Calculated properties

| crystal | symmetry | functional | remark | formation energy [eV/atom] | experiment |
|---|---|---|---|---|---|
| Al2Y | I4/mmm | GGA-PBEsol | - | -0.3 | Al2Y (Fd-3m): formation enthalpy = -160.4 kJ/mol (Calvet calorimetry) |
| VAu$_{5}$ | P4/mmm | WC | not the ground state; doubtful: it includes the strain energy of another functional's geometry | 0.0 | - |
| RbVOBr$_{3}$Cl | P1 | TM | doubtful: it includes the strain energy of another functional's geometry | -1.6 | - |
| Zr$_{3}$SnH | Pm-3m | r2SCAN+SOC | - | -0.5 | - |
| Ag$_{3}$ScIn$_{2}$Te$_{6}$ | C2 | r²SCAN | - | -0.5 | - |
| half-Heusler LuPtBi | F-43m | GGA-PBEsol | - | -1.0 | - |
| Mg3In2 | P-3m1 | r²SCAN | - | 0.0 | - |
| SrPtSO$_{6}$ | P312 | r2SCAN+D3(BJ)-ATM | - | -1.5 | - |
| Ba$_{4}$Cd$_{2}$Sb$_{3}$P | Cm | GGA-PBEsol | - | -0.9 | - |
| Hf$_{2}$TaNbC$_{4}$ | I4/mmm | HSE06 | doubtful: it includes the strain energy of another functional's geometry | -0.9 | - |
| Ca$_{2}$AgAu | Amm2 | LDA | doubtful: it includes the strain energy of another functional's geometry | -0.6 | - |
| ScAlSi | Cmcm | HSE06 | - | -0.6 | - |